Pt2Ag [P-3m1], (10-10) surface, 11.9 Å film by HSE06 hybrid DFT → N(E) within ~0.2 eV of EF 0.608 states/eV per atom
In2ZnRh2 [P4/mbm, tetragonal], neutral In vacancy, 30-atom host supercell by HSE06 hybrid DFT → N(E) within ~0.4 eV of EF 0.254 states/eV per atom
PtY2Si3 [P6/mmm, hexagonal], substitutional Zr on the Y site (next to 12 Si), 1 out of 8 by SCAN (remark: doubtful: it includes the strain energy of another functional's geometry) → ΔE_sub 0.9 eV
MgCa2O3 [P-3m1, trigonal], substitutional P on the O site (next to 3 Ca and 3 Mg), 1 out of 12 by HSE06 hybrid DFT → lattice constant a 3.379 Å, cell parameter along the c axis 8.058 Å, average distance from the dopant site to its 6 nearest neighbors 2.536 Å, per-atom volume change ΔV/V0 8.382 %
Zn3CdGe2Pb2As8 [C2, monoclinic] by PET-MAD-S 1.6 (machine-learned potential) → G_Hill 30.30 GPa, polycrystalline Young's modulus (Hill) 77.61 GPa, maximum zone-centre phonon frequency ω_max of the modelled cell 264.5 cm-1, enthalpy of mixing ΔH_mix from the I-42m end members Zn2GePbAs4 and Cd2GePbAs4 4.581 meV/atom, polycrystalline Poisson's ratio ν (Hill average) 0.281, longitudinal acoustic velocity (polycrystalline average) 4.055 km s⁻¹
Pd2NiSn4 [R-3m], (10-11) surface, 10.8 Å film by r2SCAN meta-GGA → N(E) within ~0.2 eV of EF 0.464 states/eV per atom
ZrMgSb2 [P-3m1, trigonal], substitutional Cu on the Mg site, 1 out of 9 by DFT (PBEsol) → ΔE_sub 1.1 eV
UBi2 [P4/nmm], (100) surface, 8.8 Å film by DFT (PBEsol) (remark: not the ground state) → net magnetic moment μ 0.8 Bohr magnetons per atom
GaWSrO5 [C2/c, monoclinic], (010) surface plane, 9.1 Å thick by r2SCAN meta-GGA → ionization potential 5.8 eV
Zn3HgCd3Te7 [R3m, rhombohedral], substitutional Mg on the Zn site (site 1 of 3), 1 out of 9 by MACE-MPA-0 (machine-learned potential) → ΔE_sub -0.9 eV
Pd2PtSn2 [Cmc21] by PET-OMat-S (machine-learned potential) → cell volume per atom 18 Å3/atom
VHf2S4Se2 [C2/m, monoclinic], sheet, 1-layer-thick film by HSEsol (remark: doubtful) → calculated bandgap 0.5 eV
Cr2ZrS4 [C2/m], (001) surface, 5.4 Å film by HSE06 hybrid DFT (remark: doubtful) → WF 4.9 eV
Sc3Se [Cmcm] by TM → cell volume per atom 21 Å3/atom
Fe6ZrP4 [P-6m2, hexagonal], neutral Fe vacancy (4-fold site), 33-atom host supercell by DFT (PBEsol) → N(E) within ~0.4 eV of EF 0.793 states/eV per atom
Mn5ZnGa2 [I4/mmm], (100) surface, 3.8 Å film by HSE12 (remark: doubtful: the cells may be in different spin or electronic states, so their differences needn't come from the stated change) → N(E) within ~0.2 eV of EF 0.257 states/eV per atom, spin polarization near the Fermi level 19.47 %, largest on-site spin moment 4.189 Bohr magnetons
Zn4HgS2Se3 [Cm, monoclinic] by PET-OMAD-S (machine-learned potential) → cell volume per atom 22 Å3/atom
tetragonal yttrium orthoniobate [I41/a, tetragonal] by r2SCAN meta-GGA → E_f -3.5 eV/atom
tetragonal sodium tetrahydridoborate [P42/nmc, tetragonal], (110) surface plane, 9.0 Å thick by r2SCAN meta-GGA → ionization potential 7.3 eV
VZr2Si2 [P4/mbm, tetragonal], (100) surface plane, 6.6 Å thick by DFT (PBEsol) → calculated bandgap 0.0 eV
MgNaRb2F6 [Fm-3m, cubic], substitutional Li on the Mg site, 1 out of 4 by WC → N(E) within ~0.4 eV of EF 1.562 states/eV per atom
InAg, (100) film, around 13 Å in thickness, indices relative to the ordered structure's axes, outermost In exchanged for Bi by HSE12s → calculated bandgap 0.0 eV
MgO [P63mc] by r2SCAN meta-GGA → cell volume per atom 12 Å3/atom [experiment: MgO (Fm-3m): volume 9.35 Å³/atom (300 K, diffraction)]
Na2CsF3 [Immm, orthorhombic] by DFT (PBEsol) → E_f -2.7 eV/atom